Computed values

With r2SCAN+D4, we obtain for L12 Zr3Al a bulk modulus B0 of 103 GPa. With PBE0, we obtain for spinel cobalt(II) chromite [Fd-3m, #227] a static relative permittivity of 9.8. Calculations on NbI5 (niobium(V) iodide) [P-1, #2] with LAK yield a lattice constant a of 7.262 angstrom, a b-axis lattice constant of 7.849 angstrom, a lattice constant c of 10.683 angstrom, a unit cell angle ∠(b, c) of 108.81 degrees, a beta of 91.30 degrees and a unit-cell parameter γ of 116.09 degrees. Measurements on it find a = 7.591, b = 10.322, c = 6.977 Å (X-ray diffraction, on the paper's own axes). With r2SCAN0, we obtain for cubic yttrium sesquioxide [Ia-3, #206] a calculated minimum direct band gap of 6.77 eV. In the lab, Y2O3 (Ia-3) shows a band gap of 5.6 eV (approximate value). With PBE+D3, we obtain for CsAg5Te3 [P42/mnm] a volume of 26.4 Å3/atom. In the lab, it shows a volume of 27.51 Å³/atom (diffraction). With RPBE, we obtain for AgSbO3 [Fd-3m] a lattice constant a of 10.541 angstrom. When it is measured, a = 10.23 Å (cubic). Calculations on sursassite (Mn2Al3Si3O11(OH)3) with r2SCAN+D4 yield an elastic stiffness c33 of 289 GPa, an elastic stiffness c44 of 68.3 GPa and an elastic stiffness c66 of 94.0 GPa. With r2SCAN0, we obtain for Ti2AlC MAX phase [P63/mmc, #194] a magnetic moment of 0.06 μB per atom. With r2SCAN+D4, we obtain for 6H-B Ba3NiSb2O9 a heat of formation of -2.30 eV per atom. Calculations on EuCdGeSe4 [Ama2] with vdW-DF3-opt2 yield a Eu spin moment of 6.75 μ_B. With BLYP, we obtain for WAl4 [Cm, #8] a heat of formation of -0.21 eV per atom. With rVV10, we obtain for 211 MAX phase vanadium aluminium carbide a bulk modulus B0 of 173 GPa. Experiment gives V2AlC (P63/mmc) a bulk modulus of 201 GPa (powder, synchrotron X-ray diffraction in diamond-anvil cell). Calculations on monoclinic thallium gallium selenide with DFT-r2SCAN yield a volume of 28.6 Å3/atom. Experiment gives TlGaSe2 (C2/c) a volume of 28.00 Å³/atom (diffraction). Calculations on Mn2O3 [Pbca] with r2SCAN0 yield a calculated minimum direct band gap of 3.34 eV. When Mn2O3 (ζ, perovskite, P-1) is measured, the band gap is 0.45 eV (direct). With PET-MAD (a learned potential that was trained on r2SCAN), at its own relaxed structure and not DFT's, we obtain for cervantite (antimony dioxide) a volume of 13.1 Å3/atom. Experiment gives SbO2 (Pna21) a volume of 12.90 Å³/atom (diffraction). With BEEF-vdW, we obtain for spinel cadmium iron oxide a Fe spin moment of 3.73 μ_B. With PBE0, we obtain for scheelite-type sodium metaperiodate a static relative permittivity of 8.4. In experiments on it, the static permittivity is 6.3 (scheelite structure, polycrystal, 298 K). With r2SCAN+D3, we obtain for 3R-LaCuO2 (remark: the highest polar mode's) a Γ-point TO mode frequency of 625 cm-1. With vdW-DF-cx, we obtain for CuFeSe2 (copper iron diselenide) [P-42m, #111] a volume of 19.9 Å3/atom. In experiments on CuFeSe2 (P-42c), the volume is 21.12 Å³/atom (diffraction). With revPBE+D3, we obtain for CoFe2O4 (cobalt ferrite) [Imma, #74] (remark: D3 may have made this false) a volume of 10.3 Å3/atom. Calculations on barium gadolinium niobate double perovskite [I4/m, #87] with DFT (LDA) yield a lattice constant a of 5.883 angstrom and a lattice constant c of 8.455 angstrom. As measured, Ba2GdNbO6 (I4/m) has a = 5.994, c = 8.511 Å (tetragonal). Calculations on CdCl2-type nickelous iodide with r2SCAN+rVV10 yield a lattice constant a of 3.928 angstrom and a lattice constant c of 19.697 angstrom. Experimentally, it has a = 3.922, c = 19.808 Å (rhombohedral R-3m layered, 300 K, hexagonal setting, neutron diffraction). Calculations on CsGdCdSe3 [Cmcm, #63] with DFT-PBE yield a heat of formation of -1.39 eV per atom. With r2SCAN with spin-orbit coupling, we obtain for TlBiS2 [R-3m] (on the r2SCAN+rVV10 structure) a calculated band gap Eg of 0.11 eV. When it is measured, the band gap is 0.4 eV.